Computed values

| formula | symmetry | system | method | remark | result | experiment |
|---|---|---|---|---|---|---|
| rock-salt KF | - | +1.5% strain applied along the [111] axis | GW (G₀W₀@LDA) | - | calculated direct gap Eg,dir 10.14 eV | unstrained KF (Fm-3m): band gap = 10.9 eV |
| LaB6 | Pm-3m | - | PBE | - | polycrystalline Poisson's ratio ν (Hill average) 0.202; isotropic aggregate VP 8.582 km s⁻¹; isotropic aggregate VS 5.245 km s⁻¹; elastic-constant Debye temperature TD 793.9 K | Poisson's ratio = 0.2, Debye temperature = 468 K (from resistivity below 300 K, all phonon modes considered) |
| Cu1 Pb2 Zr1 | P4/nmm, No. 129 | (001) in-plane biaxial strain of +2.4% | PBEsol | - | lattice strain perpendicular to the (001) planes -2.397 % | - |
| Al1 O3 Y1 | R3, No. 146 | - | PBE | doubtful | harmonic mean of the directional hole effective masses 2.027 m_0 | - |
| AgNbO3 | C2/m | - | PET-OMat-S+D3(BJ) (machine-learned potential) | without LO-TO splitting | maximum zone-center phonon frequency (no LO-TO splitting) 718 cm⁻¹ | - |
| O9 Te1 W2 | Imma, No. 74 | 44% unlike-species pairs, Imma ordering | PBE | - | average volume per atom 15.1 Å3/atom | - |
| L10 CoPt | P4/mmm, No. 123 | - | MACE-MPA-0 (machine-learned potential) | - | enthalpy of formation -0.09 eV atom⁻¹ | - |
| In1 N6 Sc5 | C2/m, No. 12 | - | PET-OMAD-S (machine-learned potential) | - | lowest zone-center optical phonon frequency (negative if imaginary) 126.4 cm⁻¹ | - |
| CdPbSTe | R3m | - | PET-OMat-S (machine-learned potential) | - | average volume per atom 36.5 Å3/atom | - |
| Co1 Fe7 Ni6 | P4/mmm, No. 123 | -1.2% strain applied along the [001] axis | PBEsol | - | DOS within ~0.4 eV of EF 0.957 states/eV per atom; degree of spin polarisation around EF -19.82 %; largest single-site spin moment (m_max) 2.519 μB; total energy per atom referenced to zero strain 0.915 meV atom⁻¹; σ (uniaxial, tension positive) -2.003 GPa | - |
| Nb2CAs MAX phase | - | - | PBEsol | - | enthalpy of formation -0.75 eV atom⁻¹ | - |
| GaAl3PSbAs2 | Amm2 | +3.6% biaxial strain in the (001) plane, other dimensions held | SevenNet-0+D3(BJ) (machine-learned potential) | - | total energy per atom referenced to zero strain 27.03 meV atom⁻¹; average in-plane stress (σxx + σyy)/2 (tensile > 0) 4.763 GPa | - |